Calculated properties

Formula; Symmetry; System; Theory; Remark; Result; experimental value
marcasite-type FeSe2; Pnnm; (010) surface, 17.4 Å film; DFT (PBEsol); doubtful: it includes the strain energy of another functional's geometry; surface energy 1.24 J/m2; -
rhombohedral LuTlPI; R3m; nanosheet, thickness of 2 layers; rev-vdW-DF2; -; cleavage energy 0.27 J/m2; -
AuCuSn2; P-3m1; -; DFT (PBEsol); -; lowest optical phonon at the zone centre (negative if imaginary) 85.77 cm⁻¹; -
rhombohedral ordered Zn₀.₅Hg₀.₅Te (112̄0); R3m; 11.3 Å thick film; PBEsol+D3(BJ); -; calculated band gap 0.83 eV; -
hexagonal ScCrC₂; P6₃/mmc; -; MACE-MPA-0 (machine-learned potential); -; volume 10.1 Å³/atom; -
orthorhombic GeSe; -; -; rev-vdW-DF2; -; volume 23.6 Å³/atom; volume 22.57 Å³/atom (diffraction)
rhombohedral Ga₃AlP₂As₂; R3m; -; revPBE; -; "calculated widest gap near the Fermi level 0.891 eV; calculated gap between filled and empty levels 0.891 eV"; -
rhombohedral InAlAsSb (112̄0); R3m; 3.9 Å thick film; DFT (PBEsol); -; electron affinity 3.98 eV; -